r2SCAN+U gives O7Ra2U2 (Fd-3m) a volume of 18 Å³ per atom.
HSE06 hybrid DFT predicts that Ti5WO13 (P21/c) has a calculated band gap of 3.6 eV.
r2SCAN meta-GGA gives V3RhN (Pm-3m) a share of sunlight that a flat surface absorbs of 37 %, a transmittance of daylight through a film 10 nm thick of 17 %, a plasmonic quality −ε1/ε2 at 633 nm of 0.09, a reflectance at 633 nm of 61 %, a mean ε2 of the transitions between bands from 800 to 2500 nm of 48.7 and a mean absorption of a small sphere in water from 700 to 1350 nm of 3.6 μm² per μm³.
r2SCAN meta-GGA gives AlO4Sb (I4_1md) a magnetic moment of 0.0 μB per atom.
r2SCAN meta-GGA gives BaO2Sn (Cc) a density of 6.07 g/cm³, an energy above competing phases of 91 meV/atom and a cohesive energy of 4.94 eV/atom.
HSE06 with spin-orbit coupling where it matters, at 300 K predicts that CaGa2N2 (P6_3/mmc) (carriers: electrons) has a density-of-states mass of the electrons in HSE06 of 0.21 mₑ.
r2SCAN meta-GGA gives the (11-20) surface of Ti2Be3Ge (P63/mmc) a work function of 4.7 eV.
HSE06 hybrid DFT gives BF7S (Cmc2_1) a calculated least direct gap of 7.77 eV.
HSE06 hybrid DFT gives NaSbSe2 (Fd-3m) (carriers: both) an electron mass in HSE06, in the lightest direction of 0.29 mₑ, an electron mass in HSE06, in the heaviest direction of 0.29 mₑ, an assured density-of-states mass of the electrons in HSE06 of 0.62 mₑ, a complexity factor of the electrons in HSE06 of 9.9, an assured complexity factor of the electrons in HSE06 of 1.4 and a least vertical distance from the electrons' band to the next, near its edge, in HSE06 of 0.37 eV.
r2SCAN, averaged at 300 K, over all directions predicts that GaH4NO4Si (Pna2_1) has a mean hole mass of 20.68 mₑ.
r2SCAN meta-GGA predicts that AsO3Tl (P2_1/c) has a magnetic moment of 0.0 μB per atom.
r2SCAN meta-GGA predicts that O6SnTa2 (P-31m) has a magnetic moment of 0.0 μB per atom.
strained cells' stresses (r2SCAN) gives NaCu2AsSe4 (I-42m) (temperature: 600, bands: hse06, carriers: holes, doping: 19) a longitudinal modulus, as AMSET was given it of 68 GPa.
r2SCAN meta-GGA gives the (110) surface of CoGaAl2 (Cmcm) a work function of 4.4 eV.
r2SCAN meta-GGA predicts that lithium niobite (LiNbO2) has a formation energy of -2.6 eV per atom.
Meep, on r2SCAN with the gap of HSE06 predicts that Ba2HfLa2N2O10Ti3 (P1) has a wire-grid extinction ratio at 193 nm of 36.8 dB and a wire-grid transmittance at 193 nm of 27 %.
r2SCAN+rVV10 predicts that HgPt3S4 (P2_1/c) has a volume of 20 Å³ per atom.
r2SCAN meta-GGA gives HgSSn (P2_1/m) a transmittance of daylight through a film 10 nm thick of 26 %, a plasmonic quality −ε1/ε2 at 633 nm of 0.00, a reflectance at 633 nm of 48 %, a contrast of the reflectance between polarisations at 633 nm of 15 points and a redness a* less yellowness b* of -3.0.
r2SCAN+D4 gives Al2BiTe3 (P-3m1) (remark: without spin-orbit coupling) a calculated band gap of 0.2 eV.
r2SCAN meta-GGA gives B2GeMo5 (I4/mcm) a formation energy of -0.3 eV per atom.
r2SCAN+rVV10 gives BrIZr (R-3m) a magnetic moment of 0.0 μB per atom.
HSE06 hybrid DFT gives MgPtO3 (R-3) a calculated least direct gap of 4.05 eV, a calculated band gap with spin-orbit coupling of 3.92 eV, a density of 8.32 g/cm³ and an energy above competing phases of 20 meV/atom.
r2SCAN+U predicts that NpO4Rb2 (I4/mmm) has a magnetic moment of 0.0 μB per atom.
r2SCAN meta-GGA gives Mo6S6Se2Th (P-1) a volume of 19 Å³ per atom.
r2SCAN meta-GGA gives double perovskite AlO6Sr2Ta a volume of 12 Å³ per atom.
r2SCAN+rVV10 predicts that GeTe2Tl (130) (Pbam) has a surface energy of 0.3 J/m².
HSE06+D3 predicts that K2O3Zr (P6_3/mcm) has a volume of 15 Å³ per atom. Experimentally, K2O3Zr (Pnma) has a volume of 18.20 Å³/atom (diffraction).
r2SCAN+rVV10 predicts that Be3MgTe4 (Pmn2_1) has a magnetic moment of 0.0 μB per atom.
r2SCAN meta-GGA predicts that Ta3NbMo2C2N4 (Pm) has a shear modulus of 245 GPa and a Young's modulus of 597 GPa.
Boltzmann equation in PET-OMat, on a structure that the potential relaxed and DFT didn't gives HfO2 (Pbcn) (temperature: 300) a share of the lattice thermal conductivity that is tunnelling between modes at 300 K by the Boltzmann equation in a learned potential of 2.64 %, a share of the heat-carrying phonons' scattering that is by four-phonon collisions at 300 K by the Boltzmann equation in a learned potential of 3.9 %, a free path beyond which half of the heat is carried at 300 K by the Boltzmann equation in a learned potential of 38.9 nm, a lattice thermal conductivity along a at 300 K by the Boltzmann equation in a learned potential of 13.16 W/(m K), a lattice thermal conductivity along b at 300 K by the Boltzmann equation in a learned potential of 8.57 W/(m K) and a lattice thermal conductivity along c at 300 K by the Boltzmann equation in a learned potential of 14.35 W/(m K). When HfO2 (phase not stated) is measured, the thermal conductivity is 1.73 W/(m K) (ceramic, density 9.0 g/cm3) and the thermal conductivity is 1.7 W/(m K) (typical insulator ceramic).
r2SCAN meta-GGA gives Ag3Ge5P6 (I-43m) a bulk modulus of 73 GPa.
r2SCAN meta-GGA predicts that CNScTi (P4/mmm) has a density of 4.59 g/cm³, an energy above competing phases of 103 meV/atom, a cohesive energy of 6.76 eV/atom and a states at Fermi level of 0.07 per eV per atom.